Calculations on LaNiAsH2 in #187 with r2SCAN yield a density of 6.83 g/cm^3, a decomposition energy ΔE_d (compound minus competing phases) of 20 meV/atom, a crystal binding energy relative to isolated atoms of 4.01 eV per atom and a D(E_F) of 0.14 per eV per atom. Calculations on LiMgIr2 in Fm-3m with PBE yield a density of 12.42 g/cm^3, a decomposition energy ΔE_d (compound minus competing phases) of 312 meV/atom, a crystal binding energy relative to isolated atoms of 4.43 eV per atom and a D(E_F) of 0.98 per eV per atom. With r2SCAN, from the Fermi surface, we obtain for ordered Ta0.5Nb0.5B2 in #191 an average plasma frequency ω_p of 8.74 eV. With PBEsol, we obtain for LaIr2Ge2 in P4/nmm a constant-volume pressure rise per kelvin at 300 K from DFT-PBEsol of 3.96 MPa/K and an abs((∂p/∂T)_V) (PBEsol, 300 K) of 3.96 MPa/K. With r2SCAN, we obtain for LiNbTe2 in P21/m an average volume per atom of 23.0 Å³/atom. Calculations on ZrBeSi in P63/mmc with PBEsol, at 300 K with vibrations yield a vibrationally corrected PBEsol equilibrium volume at 300 K of 14.37 Å³/atom. Calculations on Cs2BaF4 in #55 with r2SCAN yield a net magnetic moment μ of 0.00 Bohr magnetons per atom. As measured, MoNiP8 (P-31c) has a volume of 14.63 Å³/atom (diffraction). Calculations on MoNiP8 in #163 with PBEsol yield an average volume per atom of 14.4 Å³/atom.